Simulation summary

formula, symmetry, system, method, remark, result, measured
Ti₃CN₂, P3̄m1, "neutral titanium monovacancy (next to 3 C and 3 N), 24 atoms/cell", revPBE, -, DOS within ~0.4 eV of E_F 0.252 states/eV per atom, -
BaMoS4, I41/a, "(001) surface, 4.1 Å film", HSE06@PBE, -, electron affinity χ 3.68 eV, -
Co₂Ni₂Cu, R3̄m, -, EAM (force field), -, c44 60.54 GPa; isotropic Poisson ratio (VRH) 0.311; v_L (polycrystal) 5.408 km s⁻¹; aggregate shear-wave velocity V_S 2.834 km s⁻¹; Debye temperature (elastic) 422.3 K, -
HfTaSi₂, R3̄m, "neutral hafnium monovacancy, 28-atom simulation cell, with respect to the elemental phases", PBE, doubtful: it includes the strain energy of another functional's geometry, E_f 2.10 eV, -
CaMg₂Ni₃H₉, P3̄m1, -, PBEsol, -, DOS within ~0.4 eV of E_F 0.133 states/eV per atom; enthalpy of mixing ΔH_mix from the R3̄m end members CaNiH₃ and MgNiH₃ 0.157 meV/atom, -
ordered Ta₀.₇₅Nb₀.₂₅, Cmmm, -, PET-OMAD-S (machine-learned potential), -, wavenumber of the lowest-lying optical phonon at the Brillouin zone centre (negative if imaginary) 48.90 cm^-1, -
HfSnS₄, P3m1, "arsenic on the sulfur site (site 1 of 4), on 1 of 16 sublattice sites", PBE+D3(BJ), -, lattice constant a 3.638 Å; lattice parameter c 11.53 Å; average distance from the dopant site to its 3 nearest neighbors 2.679 Å; volume change per atom -0.991 %, -
LiFe₆Ge₄ (0001) surface, R3̄m, film thickness 6.4 Å, PBEsol, -, work function Φ 4.91 eV, -
As2Te3, -, "neutral Te vacancy (site 2 of 2) in a sheet, 30-atom cell", HSE06@PBE, -, ionization energy 5.31 eV, -
tin monophosphide (100) surface, I4mm, film thickness 11.5 Å, PBE, -, DOS within ~0.2 eV of E_F 0.318 states/eV per atom, -
Mg₂Y Laves phase, -, "strontium on the yttrium site, 25% Sr doping", LDA, -, DOS within ~0.4 eV of E_F 1.008 states/eV per atom, -
B₂AlP₂As (112̄0) surface, P3m1, film thickness 7.0 Å, PBEsol, -, electron affinity χ 4.70 eV, -
MoCr₂Si₆, C222, "neutral chromium monovacancy, 36-atom simulation cell, with respect to the elemental phases", LDA, doubtful: it includes the strain energy of another functional's geometry, E_f 2.91 eV, -
Mn₃Sn, P6₃/mmc, -, SevenNet-l3i5 (machine-learned potential), -, V/N 14.3 Å3/atom, -
ordered Mo₀.₂₅W₀.₇₅S₂, Imm2, "neutral sulfur monovacancy (site 1 of 4), 24 atoms/cell", HSE06@PBE, -, computed largest eigenvalue gap in the neighborhood of the Fermi level 0.977 eV; computed occupied-unoccupied gap 0.977 eV, "Mo0.25W0.75S2 (alloy, P63/mmc): optical gap 1.9 eV (1 layer, reflectance contrast at room temperature)"
SrAl₄, I4/mmm, "cesium on the strontium site, on 1 of 5 sublattice sites", PBEsol, -, lattice constant a 4.431 Å; lattice parameter c 11.33 Å; average distance from the dopant site to its 16 nearest neighbors 3.512 Å; volume change per atom 2.121 %, -
gallium phosphide, -, "silicon on the phosphorus site, on 1 of 16 sublattice sites", WC, doubtful: it includes the strain energy of another functional's geometry, energy of substitution 1.66 eV, -
Si₂GeN₄ (010) surface, P2₁/m, film thickness 4.4 Å, PBEsol, -, computed energy gap 0.72 eV, -
NiFe₂Co, P6̄m2, -, PBE, -, net magnetization 1.79 μB per atom, -
alpha-quartz germania, P3₁21, "gallium on the germanium site, 11.1% Ga doping", r2SCAN, -, lattice constant a 5.008 Å; lattice parameter c 5.644 Å; average distance from the dopant site to its 4 nearest neighbors 1.837 Å; volume change per atom 0.520 %, -
ZrNbN2, Pmma, "O substituting for N (next to 2 Nb and 4 Zr), 12.5% O", PBEsol, -, lattice constant a 5.509 Å; b 3.045 Å; lattice parameter c 5.288 Å; average distance from the dopant site to its 6 nearest neighbors 2.266 Å; volume change per atom 0.156 %, -
Y₇InO₁₂, Pm, -, r2SCAN, doubtful: the cell and its end members may not have kept one structure, enthalpy of mixing ΔH_mix from the P21/m end members Y₂O₃ and In₂O₃ 14.07 meV/atom, -
Ta2TiC3, Immm, "(001) surface, 4.7 Å film", LDA, -, computed energy gap 0.00 eV, -
Cd₃CoS₄, Amm2, -, PBE, -, net magnetization 0.38 μB per atom, -
awaruite (FeNi₃), -, -, PBEsol, -, bulk modulus K 228 GPa, -
CrZrN₂ (110) surface, P4/mmm, film thickness 8.8 Å, PW91, -, DOS within ~0.2 eV of E_F 0.329 states/eV per atom; spin polarisation of the electronic states near the Fermi level 31.12 %; maximum local spin moment 2.634 Bohr magnetons, -
K₂TaNbO₆, Fm3̄m, "neutral oxygen interstitial, 30 atoms/cell", PBE, -, net spin magnetic moment per cell 2 Bohr magnetons; maximum local spin moment 1.158 Bohr magnetons, -
ordered In₀.₅Ga₀.₅S, R3m, "two-dimensional crystal, 1 monolayer", revPBE+D3(BJ), -, computed lowest direct bandgap 2.138 eV, -
W₂Re, -, "(001) slab, thickness ≈ 13 Å, indexed as {110} in the underlying cubic cell, V substituted for the outermost W", LDA, -, Fermi-level density of states 0.857 states/eV per atom, -
γ-TiAl, P4/mmm, -, revPBE, -, DOS within ~0.4 eV of E_F 0.900 states/eV per atom, -
Sc2TaNbO8, Immm, -, PBEsol, -, lattice constant a 6.216 Å; b 6.646 Å; lattice parameter c 6.835 Å; crystal density 5.784 g/cm³; average nearest-neighbor distance 1.992 Å; min. internuclear distance 1.946 Å, -
tin antimonide (110) surface, P4/mmm, film thickness 8.7 Å, PW91, -, surface energy γ 0.41 J m-2, -